Calculated properties

| crystal | space group | case | measured | method | remark | result |
|---|---|---|---|---|---|---|
| hcp tin | - | - | - | r2SCAN | - | density of states within about 0.2 eV of the Fermi energy 0.476 states/eV per atom; intraband plasma frequency ω$_p$ (isotropic average) 10.39 eV; ω$_p$ (basal plane) 10.32 eV; bare c-axis plasma frequency ω$_p$,c 10.53 eV; ⟨ρλ⟩ (orientational average) 6.922 10⁻¹⁶ Ω m²; ρλ figure of merit for basal-plane transport 7.078 10⁻¹⁶ Ω m² |
| La$_2$Fe$_3$MoC$_4$ | C222 | - | - | LDA | doubtful: it includes the strain energy of another functional's geometry | ΔE$_f$ -0.07 eV per atom |
| KInS | P21/m | +2% biaxial strain in the (001) plane | - | r2SCAN | - | ε(0) 13.0 |
| Ba$_3$CaBiTe$_2$Br | Immm | - | - | PET-OMat-S (machine-learned potential) | - | Voigt–Reuss–Hill shear modulus 14.87 GPa; modulus of elasticity (Hill average) 37.49 GPa; highest zone-center phonon frequency of the computed cell 135.9 cm-1; ν$_H$ 0.261; longitudinal wave velocity of the polycrystalline aggregate 3.043 km/s; speed of sound (shear waves, polycrystal) 1.732 km/s |
| Ruddlesden-Popper barium orthostannate | I4/mmm | - | - | rev-vdW-DF2 | - | calculated minimum vertical band gap 2.982 eV |
| Cs$_3$RbSe$_2$ | P-4m2 | at 0.5 GPa | - | r2SCAN+D3(BJ)-ATM | - | V/N 46.1 Å3/atom |
| LaPdGe$_2$Si | I4mm | - | - | HSE06 | - | V/N 19.4 Å3/atom |
| Mo$_8$Pd | I4/mmm | - | - | HSE06 | - | calculated bandgap energy 0.00 eV |
| barium carbonate | R32 | - | BaCO3 (Pnma): volume 15.19 Å³/atom (diffraction) | HSE06 | - | V/N 17.0 Å3/atom |
| SrB$_2$S$_4$ | Cccm | - | - | PET-OMAD-S+D3(BJ) (machine-learned potential) | - | K$_0$ 50 GPa |
| sodium bismuth sulfide | R-3m | at the lattice parameters of NaBiSe$_2$ | - | r2SCAN | - | lowest zone-center optical phonon frequency (negative if imaginary) 22.71 cm-1; mean high-frequency relative permittivity 7.449; mean long-wavelength refractive index 2.729 |
| BaRhCu$_2$ | R3m | - | - | SOGGA11 | - | V/N 23.6 Å3/atom |
| LiBeP | P4/nmm | - | - | PBEsol | - | electron effective mass 0.32 m_e |
| LaLuPS | R3m | - | - | r2SCAN | - | electrical resistivity at 300 K 16.8 μΩ-cm |
| nickel monosilicide | Pmmn | at the lattice parameters of NiAl | unstrained NiSi (Pnma): plasma energy 3.8 eV (Drude fit to optical constants) | r2SCAN | - | density of states within about 0.2 eV of the Fermi energy 0.257 states/eV per atom; average electron speed at the Fermi level 4.480 10⁵ m/s; intraband plasma frequency ω$_p$ (isotropic average) 3.794 eV; ⟨ρλ⟩ (orientational average) 19.03 10⁻¹⁶ Ω m² |
| LuZr3In2 | P-3m1 | on the lattice of HfZr3In2 | - | PET-OMat-S (machine-learned potential) | - | lowest zone-center optical phonon frequency (negative if imaginary) 65.00 cm-1 |
| Zn$_4$SnSiO$_8$ | I-4 | - | - | r2SCAN+D3(BJ)-ATM | without LO-TO splitting | highest phonon wavenumber at q = 0 (without LO–TO splitting) 874 cm-1 |
| CsInSe$_2$ | C2/c | - | - | PET-OMAD-S (machine-learned potential) | - | ΔE$_f$ -0.90 eV per atom |
| Hf$_4$C$_3$O | Cmmm | - | - | HSE06 | - | density of states within about 0.2 eV of the Fermi energy 0.183 states/eV per atom |
| NbRhCo$_3$Ni | R3m | - | - | PBEsol | - | density of states within about 0.4 eV of the Fermi energy 1.321 states/eV per atom; near-E$_F$ spin polarization -47.03 %; Voigt–Reuss–Hill shear modulus 107.0 GPa; modulus of elasticity (Hill average) 279.3 GPa; highest zone-center phonon frequency of the computed cell 399.5 cm-1; maximum local spin moment 1.355 Bohr magnetons |
| Cd$_2$SeTe | I-42d | at 1.5 GPa | - | RS-DDH | - | calculated bandgap energy 1.51 eV |
| Ca$_3$Ag$_2$Al | P4/mmm | - | - | PBEsol | without LO-TO splitting | highest phonon wavenumber at q = 0 (without LO–TO splitting) 221 cm-1 |
| Zr$_3$Ga | Pm-3m | at the lattice parameters of Zr$_3$Sn | - | HSE06 | - | density of states within about 0.2 eV of the Fermi energy 0.624 states/eV per atom; average electron speed at the Fermi level 3.903 10⁵ m/s |
| B$_5$N$_2$P$_2$As | Cm | - | - | PBEsol | - | ΔE$_f$ -0.30 eV per atom |
| InGa$_3$N$_3$As | Cm | - | - | PBEsol | - | density of states within about 0.2 eV of the Fermi energy 0.076 states/eV per atom; Voigt–Reuss–Hill shear modulus 51.06 GPa; modulus of elasticity (Hill average) 134.3 GPa; ν$_H$ 0.315; empirically estimated Vickers hardness 7.709 GPa; longitudinal wave velocity of the polycrystalline aggregate 5.549 km/s |
| Ti$_3$C$_2$Si | P6$_3$/mmc | - | - | r2SCAN | - | density of states within about 0.4 eV of the Fermi energy 0.303 states/eV per atom |
| LaYAg$_2$ | P4/mmm | - | - | PET-OMat-S (machine-learned potential) | without LO-TO splitting | highest phonon wavenumber at q = 0 (without LO–TO splitting) 129 cm-1 |
| Sc2Rh4CuPtB2 | I4/mmm | - | - | PET-MAD-S 1.6 (machine-learned potential) | - | K$_0$ 185 GPa |
| MgCd3SeTe3 | Amm2 | - | - | LDA | - | V/N 31.2 Å3/atom |
| cubic hafnium(IV) nitride | I-43d | - | - | LDA | doubtful | mean high-frequency relative permittivity 10.94; mean long-wavelength refractive index 3.308 |
| SrGaPO | P3m1 | - | - | PBEsol | - | K$_0$ 74 GPa |
| antiperovskite copper palladium nitride | - | - | - | PBEsol | - | ΔE$_f$ 0.06 eV per atom |